Computed values

Task: estimate the PBE+D3(BJ) result for CuNaO (space group I4/mmm).
Answer: calculated Eg^dir 1.471 eV

Q: What does PBE+U give for Ba3O6ScV (space group C2/c)?
A: The net magnetization is 0.18 μ_B/atom.

Experiment gives CsI (Pm-3m) a band gap of 6.4 eV (host lattice of activated phosphor).
Q: What does GW (G0W0 from LDA) give for B2 caesium iodide?
A: The calculated Eg^dir is 5.589 eV.

Q: What does r²SCAN give for HfO6Pb2Sn (space group Pmm2) (-2% isotropic strain within the (010) plane)?
A: The longest center-to-vertex distance in the Hf coordination polyhedron is 2.124 Å and the out-of-plane strain ε⊥ for the (010) orientation is 1.518 %.

Q: What does rev-vdW-DF2 give for Pt2S3Se3Sn (space group P3m1) (-0.75% uniaxial strain parallel to [11-20])?
A: The cell volume per atom is 21.0 Å^3/atom.

Task: estimate the GGA-PBEsol result for B2O7SrTi2 (space group R32) (-1.5% uniaxial strain parallel to [11-20]).
Answer: average strain perpendicular to the loading direction 0.590 %

Task: estimate the GGA-PBEsol result for GeSb2Se2Te2 (space group R-3m) (+1.5% isotropic strain within the (0001) plane).
Answer: cell volume per atom 26.7 Å^3/atom

Q: What does WC give for Ge2Si4W3 (space group Fmm2) (remark: doubtful)?
A: The DOS within ~0.2 eV of EF is 0.120 states/eV per atom.

Task: estimate the GGA-PBE result for N7NbTi6 (space group R-3m) (-1.5% uniaxial strain parallel to [0001]).
Answer: DOS within ~0.4 eV of EF 0.428 states/eV per atom, E_strain 2.745 meV/atom and uniaxial tensile stress (negative in compression) -5.716 GPa

In the lab, unstrained Nb2O5 (C2/c) shows a volume of 11.91 Å³/atom (diffraction).
Q: What does PET-OMat-S (machine-learned potential) give for diniobium pentoxide (space group Pmmn) (-2% isotropic strain within the (010) plane)?
A: The cell volume per atom is 14.4 Å^3/atom.

In the lab, Os2Ge3 (P-4c2) shows a = 5.713, c = 9.205 Å (diffraction). In the lab, Os2Ge3 (orthorhombic Ru2Ge3 type, Pbcn) shows a density of 12.82 g/cm³ (X-ray density).
Q: What does r²SCAN give for Os2Ge3 (space group P-4c2)?
A: The calculated density is 12.80 g/cc, the avg. NN distance rNN is 2.429 Å, the lattice parameter along the a axis is 5.778 Å, the unit cell dimension c is 9.300 Å and the average distance from the Os site to its first coordination shell is 2.538 Å.

Q: What does GGA-PBE give for AlGaNSb (space group P3m1)?
A: The formation energy is -0.07 eV atom⁻¹.

Task: estimate the r²SCAN result for LaLuO6Y2 (space group Pm) (uniaxial strain ∥ [010]: -3%, transverse dimensions constant) (remark: doubtful).
Answer: harmonic mean of the directional hole effective masses 1.163 m0

Task: estimate the GGA-PBEsol result for Cd4MgS6Zn (space group P3m1).
Answer: harmonic mean of the directional hole effective masses 0.438 m0, G_VRH 18.58 GPa, Hill Young's modulus EH 50.72 GPa, elastic tensor component C11 86.66 GPa and elastic tensor component C12 51.41 GPa

Task: estimate the r²SCAN result for SnGe (space group P3m1) (on the lattice of InSn) (remark: doubtful).
Answer: DOS within ~0.2 eV of EF 0.482 states/eV per atom and mean Fermi velocity ⟨vF⟩ 8.817 10⁵ m/s

Task: estimate the r2SCAN+D4 result for ordered AlTe0.25Se0.5S0.25 (space group R3m).
Answer: effective mass of electrons 0.42 m0